DFT results

PBE predicts that the indium chromium oxide InCrO<sub>3</sub> (Pna2<sub>1</sub>, #33) (+1.6% biaxial strain in the (100) plane) has a longest In–neighbour distance in the first coordination sphere of 2.456 angstrom and an ε<sub>⊥</sub> (normal to the (100) plane) of -1.213 %.

LAK predicts that Ta3VC4 (P21/m) (remark: doubtful: it includes the strain energy of another functional's geometry) has an enthalpy of formation of -0.59 eV/atom.

LDA predicts that GaAlPN (Pmm2) has a Debye temperature Θ<sub>D</sub> from the average sound velocity of 550.5 K.

PBEsol predicts that Ca2BiNbO6 (Amm2) has a computed lowest direct bandgap of 3.201 eV.

HSE06@PBE predicts that the barium silver sulfide BaAg<sub>2</sub>S<sub>2</sub> (P-3m1, #164) (+3% biaxial strain in the (10-10) plane) has a computed lowest direct bandgap of 1.808 eV.

r²SCAN predicts that the gold zinc tin sulfide Au<sub>2</sub>ZnSnS<sub>4</sub> (I-42m, #121) has an enthalpy of formation of -0.32 eV/atom.

AM05 gives RuTiCN (P6<sub>3</sub>mc, #186) an electronic density of states near the Fermi level (within about 0.2 eV) of 0.462 states/eV per atom.

r²SCAN gives the yttrium scandium indium nitride YSc<sub>4</sub>InN<sub>6</sub> (Amm2, #38) (+2.4% biaxial strain in the (001) plane) a computed energy band gap of 1.45 eV.

PBE predicts that a sheet of AsSbSTe2 (-2% biaxial strain in its plane) has a computed energy band gap of 0.88 eV.

PBE+U predicts that hexagonal Fe3K2RbF9 (P6_3/mmc) has an enthalpy of formation of -2.78 eV/atom.

PBEsol gives In<sub>4</sub>Ga<sub>2</sub>P<sub>3</sub>As<sub>3</sub> (Cm, #8) (-1.5% biaxial strain in the (001) plane) a mean atomic volume of 24.4 Å³ per atom.

PBEsol gives the indium scandium zinc oxide InScZnO<sub>4</sub> (R3m, #160) (-1.6% biaxial strain in the (11-20) plane) a length of lattice vector a of 3.375 angstrom, a c-axis length of 26.00 angstrom, a density ρ of 5.527 g/cc, a mean nearest-neighbour distance of 2.014 angstrom, a shortest O–X distance (X in the first shell) of 1.955 angstrom and a longest O–neighbour distance in the first coordination sphere of 2.242 angstrom.

MACE-MPA-0 (machine-learned potential) predicts that Ba<sub>2</sub>SiNbS<sub>6</sub> (P-3m1, #164) has an elastic modulus C<sub>11</sub> of 81.08 GPa, an elastic modulus C<sub>12</sub> of 30.90 GPa, an elastic modulus C<sub>13</sub> of 23.33 GPa, an elastic modulus C<sub>33</sub> of 97.24 GPa and an elastic modulus C<sub>44</sub> of -5.76 GPa.

PBE predicts that the chromium vanadium silicide Cr<sub>4</sub>V<sub>2</sub>Si<sub>5</sub> (Ibam, #72) has a mean atomic volume of 12.3 Å³ per atom.

rigid-ion Morse (force field) gives the barium titanium tin oxide Ba<sub>2</sub>TiSnO<sub>6</sub> (Pmm2, #25) (+1.2% biaxial strain in the (100) plane) (remark: doubtful) an E<sub>strain</sub> of 3.047 meV per atom and a direction-averaged in-plane stress σ<sub>ip</sub> (positive for tension) of 2.962 GPa.

PW91 gives the indium gallium aluminum phosphide InGaAlP<sub>3</sub> (P3m1, #156) a mean atomic volume of 23.0 Å³ per atom.

EAM (force field) gives the Co-Ag-Cu compound CoAgCu<sub>2</sub> (Pmm2, #25) (+1.6% uniaxial strain along [001]) a mean atomic volume of 13.4 Å³ per atom.

r²SCAN gives PbSi<sub>2</sub>CGe<sub>2</sub> (Imm2, #44) a mean atomic volume of 19.9 Å³ per atom.

MACE-MPA-0 (machine-learned potential) gives the sodium tantalum niobium oxide Na<sub>2</sub>TaNbO<sub>6</sub> (P4/mmm, #123) a G<sub>Hill</sub> of 99.60 GPa, an isotropic Young's modulus in the Voigt–Reuss–Hill (VRH) scheme of 252.8 GPa, a relative energy vs. the Pm polymorph of 5.52 meV per atom, a Poisson's ratio (Voigt–Reuss–Hill average) of 0.269, a longitudinal sound speed in the polycrystalline material of 7.633 km/s and a transverse sound velocity v<sub>t</sub> of the polycrystalline aggregate of 4.289 km/s.

MACE-MPA-0 (machine-learned potential) gives beta-NiAl (+0.75% biaxial strain in the (001) plane) a lowest zone-centre optic mode frequency (negative when imaginary) of 270.3 cm-1.

HSE06@PBE gives PF<sub>5</sub> (P6<sub>3</sub>/mmc, #194) (+6.75% shear strain between [1-100] and [0001]) a computed lowest direct bandgap of 10.09 eV.

PBEsol gives the scandium indium gallium nitride Sc<sub>2</sub>InGaN<sub>4</sub> (R-3m, #166) a lowest zone-centre optic mode frequency (negative when imaginary) of 90.51 cm-1, an average high-frequency dielectric constant of 9.091, an orientationally averaged refractive index in the long-wavelength limit of 3.015 and a birefringence Δn (n<sub>e</sub> − n<sub>o</sub>) of -0.065.

PBEsol0 predicts that a sheet of BN has a computed lowest direct bandgap of 6.821 eV.

PBEsol gives ilmenite-type SnMnO<sub>3</sub> (R-3, #148) a mean atomic volume of 11.9 Å³ per atom. When it is measured, the volume is 12.02 Å³/atom (diffraction).